Computed values

DFT (PBEsol) predicts that B2AsSb (space group R3m) has an average volume per atom of 15.8 A^3/atom. SevenNet-l3i5 (machine-learned potential) gives hexagonal TlMo3Te3 (space group P6_3/m) an average volume per atom of 27.2 A^3/atom. Experiment gives it a volume of 25.20 Å³/atom (diffraction). PET-MAD-S 1.6+D3(BJ) (machine-learned potential) gives trigonal GaInS2 (space group P3m1) an average volume per atom of 23.7 A^3/atom. DFT (PBEsol) predicts that CaB6 (space group Pm-3m) has an average volume per atom of 10.1 A^3/atom. In the lab, it shows a volume of 10.21 Å³/atom (diffraction). PET-OMAD-S+D3(BJ) (machine-learned potential) gives monoclinic NbOI2 (space group C2) an average volume per atom of 24.9 A^3/atom. DFT (PBEsol) predicts that rhombohedral InCd3 (space group R-3m) (remark: doubtful: it relaxed to a cell whose proportions differ from the given one's by over 8%) has an average volume per atom of 22.0 A^3/atom. PET-OMat-S (machine-learned potential) predicts that rhombohedral Sn3GeSi4C8 (space group R3m) has an average volume per atom of 12.9 A^3/atom. DFT (PBE) gives hexagonal Cs6O2ICl (space group P-6m2) an average volume per atom of 41.5 A^3/atom. bond-order (force field) gives wurtzite CdSe an average volume per atom of 27.6 A^3/atom. Measurements on it find a volume of 28.05 Å³/atom (diffraction). PBE+D3(BJ) gives NbSnSeS3 (space group Pm) an average volume per atom of 22.0 A^3/atom. MACE-MPA-0 (machine-learned potential) predicts that Li4ZrTiSi2O10 (space group P4mm) has an average volume per atom of 10.9 A^3/atom. PET-OMat-S+D3(BJ) (machine-learned potential) gives As2Sb2S3Te3 (space group P-1) an average volume per atom of 25.8 A^3/atom. DFT (PBE) gives rhombohedral GaY3O6 (space group R3) an average volume per atom of 13.4 A^3/atom. PET-OMat-S (machine-learned potential) gives monoclinic Ni2MoFe2 (space group C2/m) an average volume per atom of 12.0 A^3/atom. PBE+D3(BJ) gives trigonal ZrTe2 (space group P-3m1) an average volume per atom of 28.4 A^3/atom. rigid-ion Morse (force field) predicts that monoclinic GeZrO4 (space group P2_1/m) (remark: doubtful: it relaxed to a cell whose proportions differ from the given one's by over 8%) has an average volume per atom of 12.0 A^3/atom. Measurements on GeZrO4 (I41/a) find a volume of 10.41 Å³/atom (diffraction).